DFT-LDA predicts that a sheet of As (Cmce) (3 layers) has an electron work function of 4.58 eV. When As (R-3m) is measured, the work function is 3.75 eV (photoelectric).

DFT (PBEsol) gives a hexagonal ordered Ta0.5Nb0.5N(11-20) slab (P-6m2, No. 187) (thickness t = 8.9 Å) an electron work function of 3.78 eV.

DFT (PBEsol) gives a cubic TaC(110) slab (thickness t = 11.0 Å) an electron work function of 4.17 eV. Experiment gives TaC (Fm-3m) a work function of 3.8 eV.

DFT (PBE) predicts that a rhombohedral InHg(11-20) slab (R-3m, No. 166) (thickness t = 5.6 Å) has an electron work function of 4.08 eV.

DFT (PBEsol) gives the (11-20) surface of PtTe2 (P-3m1) (6.1 Å film) an electron work function of 4.96 eV. As measured, PtTe2 (1T, P-3m1) has a work function of 4.65 eV (single crystal, (001) face, ultraviolet photoelectron spectroscopy).

DFT (PBE) gives a chlorine-for-tellurium substitution (next to 3 In and 3 Sb) in a sheet of InSbTe3 (1 out of 12) an electron work function of 4.50 eV.

DFT (PBE) predicts that a rhombohedral NiTiSi4(11-20) slab (R-3m, No. 166) (thickness t = 7.3 Å) has an electron work function of 4.53 eV.

DFT (PBE) gives the (110) surface of L10 NiFe (P4/mmm) (7.1 Å film) an electron work function of 4.58 eV.

DFT (PBE) gives a monoclinic ordered NiGe0.5Si0.5(010) slab (P2_1/m, No. 11) (thickness t = 8.4 Å) an electron work function of 4.75 eV.

AM05 gives an orthorhombic TiScN2(010) slab (Pmmn, No. 59) (thickness t = 8.8 Å) an electron work function of 2.68 eV.

DFT (PBE) gives a cubic Ni(110) slab (Fm-3m, No. 225) (thickness t = 7.3 Å) an electron work function of 4.47 eV. As measured, it has a work function of 5.04 eV (fcc, single crystal, (110) face, photoemission).

DFT-LDA gives an orthorhombic CoMoTi(010) slab (Ima2, No. 46) (thickness t = 11.7 Å) an electron work function of 3.98 eV.

PBEsol+D3 gives Sn substituting for In (site 3 of 3) in a sheet of In3GaSe4 (8.33% Sn) an electron work function of 4.12 eV.

DFT (PBE) gives an orthorhombic PtSi(001) slab (thickness t = 9.0 Å) an electron work function of 4.80 eV. In experiments on PtSi (Pnma), the work function is 5.4 eV (approximate mid-value of reported values).

DFT (PBEsol) gives the (0001) surface of omega-Zr (P6/mmm) (11.4 Å film) an electron work function of 3.45 eV. In experiments on Zr (P63/mmc), the work function is 4.05 eV (thermionic).

PBE+D3(BJ) predicts that a (100)-oriented film of SnSrP (slab thickness of about 9 Å, surface indexed in the ordered cell) has an electron work function of 3.37 eV.

DFT (PBEsol) gives a (111)-oriented film of ZnAg3 (approximately 9 Å thick, with Pt on the outermost Ag sites) an electron work function of 5.33 eV.

DFT (PBE) gives a trigonal In2YN3(10-10) slab (P-3m1, No. 164) (thickness t = 5.9 Å) an electron work function of 4.88 eV.

PBEsol+D3(BJ) gives a monoclinic Al5Cu4Ag(010) slab (Cm, No. 8) (thickness t = 4.1 Å) an electron work function of 4.55 eV.

DFT (r2SCAN) gives a two-dimensional crystal of VZrS4 an electron work function of 6.30 eV.

DFT (PBEsol) gives an orthorhombic FeCo(100) slab (Cmmm, No. 65) (thickness t = 5.6 Å) an electron work function of 4.24 eV.

DFT-LDA predicts that a hexagonal Mo3KS3(0001) slab (P6_3/m, No. 176) (thickness t = 6.6 Å) has an electron work function of 4.29 eV.

DFT (PBEsol) predicts that a tetragonal rutile VO2(100) slab (thickness t = 11.3 Å) has an electron work function of 5.77 eV. As measured, VO2 (P21/c) has a work function of 4.81 eV.

DFT (r2SCAN) predicts that a (0001) film of Ti3Pb (about 10 Å thick, with Sn for the outermost Pb) (remark: doubtful) has an electron work function of 4.21 eV.